Computed values

CoB [P6_3/mmc]; PBEsol; average volume per atom 8 Å³ per atom [measured: CoB (Pnma): volume 7.86 Å³/atom (diffraction)]
Sr2LuInTe4 [P2/m], at 3 GPa; PET-MAD-S 1.6 (machine-learned potential); average volume per atom 32 Å³ per atom
HfSn3S6Se2 [P3m1], -1.5% biaxial strain in the (10-10) plane; HSE06+D3; average volume per atom 24 Å³ per atom
MgPbSnTe3 [P3m1], +3% uniaxial strain along [0001]; PBEsol; average volume per atom 30 Å³ per atom
Cu4MnTe3Se [Cm]; MACE-MPA-0 (machine-learned potential); average volume per atom 23 Å³ per atom
Hf3GaC [Pm-3m]; PBEsol; average volume per atom 17 Å³ per atom
Sr6TaS8 [Fm-3m]; SevenNet-0 (machine-learned potential); average volume per atom 28 Å³ per atom
Ba2Pd6GaAs [R-3m], -1% [0001] uniaxial strain; HSE06; average volume per atom 22 Å³ per atom